Calculated properties

crystal & space group & case & measured & theory & formation enthalpy [eV/atom] \\
\hline
Ru$_{2}$GaInO$_{6}$ & R32 & - & - & r2SCAN & -1.36 \\
MoPtO$_{5}$ & P$\bar{1}$ & spin-unpolarized & - & r2SCAN+rVV10 & -1.46 \\
HoBaLi$_{3}$O$_{4}$ & Pnma & - & - & r2SCAN & -2.65 \\
Ni$_{9}$Li$_{36}$Ge$_{2}$O$_{31}$ & C2 & - & - & r2SCAN+U & -1.85 \\
Mn$_{2}$CoBiO$_{6}$ & P2$_{1}$/c & - & - & r2SCAN+U+rVV10 & -1.67 \\
Hf3MoAs6 & P-31m & - & - & r2SCAN+rVV10 & -0.57 \\
AlLiHO & Cm & - & - & r2SCAN+rVV10 & -1.60 \\
Ni$_{9}$CuO$_{10}$ & P$\bar{1}$ & - & - & HSE06 & -1.38 \\
BiNi$_{2}$Mn & P6$_{3}$/mmc & - & - & r2SCAN+rVV10 & 0.01 \\
rock-salt ScSb & Fm-3m & - & formation enthalpy -224 kJ/mol (298 K, direct synthesis calorimetry) & r2SCAN+rVV10 & -1.13 \\
Ge$_{2}$Te$_{3}$ & P$\bar{3}$1m & - & - & r2SCAN+rVV10 & -0.02 \\
Ge$_{2}$Se$_{5}$ & P2$_{1}$/c & - & - & r2SCAN+rVV10 & -0.22 \\
Ti$_{5}$Fe$_{5}$KF$_{36}$ & P2/m & - & - & r2SCAN+U & -3.13 \\
MoCoTeO$_{6}$ & P2$_{1}$2$_{1}$2 & - & - & r2SCAN+U+rVV10 & -1.55 \\
HfAl$_{2}$Te$_{5}$ & P$\bar{6}$m2 & - & - & r2SCAN+rVV10 & -0.52 \\
TiNi$_{3}$Te$_{5}$ & R$\bar{3}$m & - & - & r2SCAN+rVV10 & -0.45 \\